DFT results

Formula, Space group, Case, Method, Result, measured
orthorhombic LaScO3, -, -, "r2SCAN, at 300 K with vibrations", volume at 300 K with vibrations by r2SCAN 13.46 Å³ per atom, volume 13.31 Å³/atom (diffraction)
Y5In2O2 (001) surface, Imma, -, r2SCAN+rVV10, work function 3.23 eV, -
MgIn2GeN4, Pmn21, -, r2SCAN+rVV10, formation energy -0.46 eV per atom, -
Ni2ZrSn, Fm-3m, -, r2SCAN meta-GGA, formation energy -0.49 eV per atom, -
Er2CBi, P63/mmc, -, r2SCAN meta-GGA, shear modulus 49 GPa; Young's modulus 123 GPa, -
Li6Ba2Mg, C2/m, -, r2SCAN meta-GGA, volume 31.2 Å³ per atom, -
Nb2C, P-3m1, dilute-limit Y incorporation, r2SCAN meta-GGA, heat of solution of Y 1.39 eV; heat of solution of Y at saturation 1.39 eV; change of volume by one atom of Y 7.3 Å³, -
CaNi2As2, I4/mmm, -, r2SCAN+rVV10, volume 16.1 Å³ per atom, -